{"formula": "GaBPSb", "sg": "P3m1", "xc": "DFT (PBEsol)", "elastic modulus C13 [GPa]": 26.51, "elastic modulus C33 [GPa]": 235.3, "elastic modulus C44 [GPa]": 47.28, "ν_VRH": 0.213, "empirically predicted hardness HV [GPa]": 9.830, "polycrystalline P-wave velocity [km s⁻¹]": 5.915}
{"formula": "wurtzite MgS", "sg": "P63mc", "xc": "HSE06@PBE", "computed E_gap [eV]": 4.5}
{"formula": "antifluorite Rb₂Se", "case": "-1.2% biaxial strain in the (001) plane", "xc": "DFT (PBEsol)", "me* [mₑ]": 0.31}
{"formula": "AlBP₂", "sg": "P4̄m2", "case": "-2% uniaxial strain along [100]", "xc": "PBE0", "computed E_gap [eV]": 1.8}
{"formula": "zinc-blende CdS", "xc": "DFT (PBEsol)", "remark": "without LO-TO splitting", "highest Γ-point phonon frequency [cm⁻¹]": 232, "measured": "CdS (F-43m): highest zone-centre phonon 246 cm⁻¹ (film, 4.1 nm, 100 K, in situ resonant Raman)"}
{"formula": "layered LiRhO₂", "sg": "R3̄m", "xc": "DFT (PBEsol)", "cell parameter a [Å]": 3.049, "c lattice constant [Å]": 13.90, "calculated density [g/cm³]": 6.310, "⟨dNN⟩ [Å]": 2.081, "measured": "a = 3.02, c = 14.3 Å (CsCl2I type)"}
{"formula": "c-BAs", "case": "at 8 GPa", "xc": "DFT (PBEsol)", "cell parameter a [Å]": 4.688, "calculated density [g/cm³]": 5.529, "⟨dNN⟩ [Å]": 2.030, "min. As–1NN distance [Å]": 2.030, "d_max from As to its first coordination shell [Å]": 2.030, "ΔV/V0 [%]": -5.012, "measured": "BAs (cubic, F-43m) at ambient pressure: a = 4.777 Å (298 K); BAs (zincblende, F-43m) at ambient pressure: density 5.22 g/cm³ (300 K)"}
{"formula": "TiSiC₂", "sg": "P4̄m2", "xc": "DFT (LDA)", "wavenumber of the lowest-lying optical phonon at the Brillouin zone centre (negative if imaginary) [cm⁻¹]": 258.9}
{"formula": "L12 Pt₃Sn", "case": "+1% biaxial strain in the (001) plane", "xc": "r2SCAN+SOC", "near-Fermi-level density of states (DOS, window half-width ≈ 0.2 eV) [states/eV per atom]": 0.286, "Fermi velocity averaged over the Fermi surface [10⁵ m/s]": 2.743, "elastic strain energy [meV/atom]": 2.436, "mean biaxial stress (tension positive) [GPa]": 2.324}
{"formula": "CdBeSSe", "sg": "P3m1", "xc": "DFT (PBE)", "me* [mₑ]": 0.16}
{"formula": "B2 ScRu", "sg": "Pm-3m", "xc": "PET-OMAD-S (machine-learned potential)", "incompressibility [GPa]": 141}
{"formula": "TiMoC", "sg": "I-4m2", "xc": "DFT (PBE)", "volume [Å³ per atom]": 13}
{"formula": "NaNCO", "sg": "R3m", "case": "+0.75% biaxial strain in the (0001) plane", "xc": "DFT (r2SCAN)", "lattice strain perpendicular to the (0001) planes [%]": -0.349}
{"formula": "Ba₂MgWSe₆", "sg": "Fm3̄m", "xc": "PET-MAD-S 1.6 (machine-learned potential)", "polycrystalline P-wave velocity [km s⁻¹]": 3.911, "vt (polycrystal) [km s⁻¹]": 2.045, "Debye temperature ΘD from the average sound velocity [K]": 228.3}
{"formula": "RhCoNiAl₃", "sg": "P4mm", "xc": "DFT (PBEsol)", "formation enthalpy [eV per atom]": -0.8}
{"formula": "rock-salt HfC", "sg": "Fm3̄m", "case": "at 8 GPa", "xc": "PET-OMAD-S (machine-learned potential)", "remark": "without LO-TO splitting", "highest Γ-point phonon frequency [cm⁻¹]": 432}
{"formula": "rock-salt LaS", "sg": "Fm-3m", "xc": "DFT (PBEsol)", "formation enthalpy [eV per atom]": -2.3, "measured": "formation enthalpy -456 kJ/mol, or -2.363 eV/atom (298 K)"}
{"formula": "BaGa₂H₂", "sg": "P3̄m1", "xc": "MACE-MPA-0 (machine-learned potential)", "formation enthalpy [eV per atom]": -0.5}
{"formula": "LaRu2P2", "sg": "I4/mmm", "xc": "DFT (r2SCAN)", "volume [Å³ per atom]": 18}
{"formula": "B2 ScAl", "sg": "Pm-3m", "xc": "DFT (r2SCAN)", "near-Fermi-level density of states (DOS, window half-width ≈ 0.2 eV) [states/eV per atom]": 0.369, "Fermi velocity averaged over the Fermi surface [10⁵ m/s]": 5.055, "Drude plasma energy ħω_p averaged over directions [eV]": 3.667, "bulk resistivity × MFP, directional mean [10⁻¹⁶ Ω m²]": 19.63}
{"formula": "antiperovskite Ca₃NBi", "sg": "Pm3̄m", "xc": "PET-OMAD-S (machine-learned potential)", "incompressibility [GPa]": 59}
{"formula": "ordered Hf₀.₅Zr₀.₅C", "sg": "R3̄m", "xc": "DFT (r2SCAN)", "volume [Å³ per atom]": 13}
{"formula": "In₂NP", "sg": "R3m", "xc": "DFT (PBEsol)", "calculated density [g/cm³]": 5.657, "⟨dNN⟩ [Å]": 2.267, "cell parameter a [Å]": 3.819, "c lattice constant [Å]": 19.15, "average first-shell bond length around the In site [Å]": 2.252}
{"formula": "TaNbCN", "sg": "P3m1", "case": "on the lattice of TaMoCN", "xc": "DFT (PBEsol)", "ab-plane electron-phonon resistivity at 300 K [μΩ cm]": 16.90, "phonon resistivity ρph parallel to c at T = 300 K [μΩ cm]": 35.31, "λ": 0.506, "electronic MFP λe (T = 300 K) [nm]": 4.734}